## rhombohedral SbI3 (space group R-3)
HSEsol results
a-axis lattice constant: 7.436 Å
c: 20.888 Å
experiment: a = 7.485, c = 20.93 Å (trigonal (red), AsI3 type, 298 K, X-ray powder diffraction)

## Pd2Al (space group Pnma)
r2SCAN+rVV10 results
a-axis lattice constant: 5.394 Å
unit-cell edge length b: 4.066 Å
c: 7.764 Å

## alpha-indium(I) chloride
optB88-vdW results
a-axis lattice constant: 12.379 Å
experiment: a = 12.373 Å (β (yellow, cubic))

## orthorhombic palladium disulfide
HSE06 results
a-axis lattice constant: 5.441 Å
unit-cell edge length b: 5.529 Å
c: 8.810 Å
experiment: a = 5.46, b = 5.541, c = 7.531 Å (powder, on the paper's own axes)

## HoB2 (space group P6/mmm)
r2SCAN+D3 results
a-axis lattice constant: 3.266 Å
c: 3.813 Å
experiment: a = 3.281 Å (AlB2 type)

## Ba2YCu3O7 (space group Pmmm)
PBE+D3 results
a-axis lattice constant: 3.804 Å
unit-cell edge length b: 3.896 Å
c: 11.616 Å
experiment: a = 3.821, b = 3.885, c = 11.676 Å (diffraction, on the paper's own axes)

## distorted-rutile niobium dioxide (space group I41/a)
PBEsol results
a-axis lattice constant: 13.632 Å
c: 5.995 Å
experiment: a = 4.837 Å (tetragonal, subcell; superstructure a is 2√2 times larger, X-ray and electron diffraction)

## SrCd2Sb2 (space group P-3m1)
r2SCAN0 results
a-axis lattice constant: 4.731 Å
c: 7.868 Å
experiment: a = 4.709, c = 7.822 Å (diffraction)

## Cs2CO3 (space group P21/c)
HSEsol results
a-axis lattice constant: 6.033 Å
unit-cell edge length b: 9.967 Å
c: 8.246 Å
angle between the a and c axes: 97.03 degrees

## CeNiC2 (space group Amm2)
BLYP results
a-axis lattice constant: 3.940 Å
unit-cell edge length b: 4.585 Å
c: 6.163 Å
experiment: a = 3.876, b = 4.548, c = 6.161 Å (orthorhombic CeNiC2 type, 300 K, neutron powder diffraction, on the paper's own axes)

## defect chalcopyrite ZnGa2Se4 (space group I-4)
optB86b-vdW results
a-axis lattice constant: 5.552 Å
c: 10.954 Å
experiment: a = 5.496, c = 10.99 Å (defect chalcopyrite, 298 K, structure uncertain)

## Rb4Ge(P2S6)2 (space group C2/c)
PBE results
a-axis lattice constant: 12.920 Å
unit-cell edge length b: 8.405 Å
c: 24.288 Å
angle between the a and c axes: 101.82 degrees

## CsGdHgSe3 (space group Cmcm)
PBE+D3 results
a-axis lattice constant: 4.261 Å
unit-cell edge length b: 15.855 Å
c: 11.046 Å
experiment: a = 4.276, b = 15.877, c = 11.114 Å (153 K, diffraction, on the paper's own axes)

## Ag2MoI4O14 (space group C2/c)
PBE0 results
a-axis lattice constant: 12.700 Å
unit-cell edge length b: 5.807 Å
c: 17.720 Å
angle between the a and c axes: 99.04 degrees

## lutetium nickel borocarbide (LuNi2B2C) (space group I4/mmm)
r2SCAN+D4 results
a-axis lattice constant: 3.428 Å
c: 10.523 Å
experiment: a = 3.464, c = 10.631 Å (diffraction)

## tetradymite-type Sb2Te2Se (space group R-3m)
rev-vdW-DF2 results
a-axis lattice constant: 4.233 Å
c: 29.880 Å
experiment: a = 4.188, c = 29.937 Å (tetradymite type)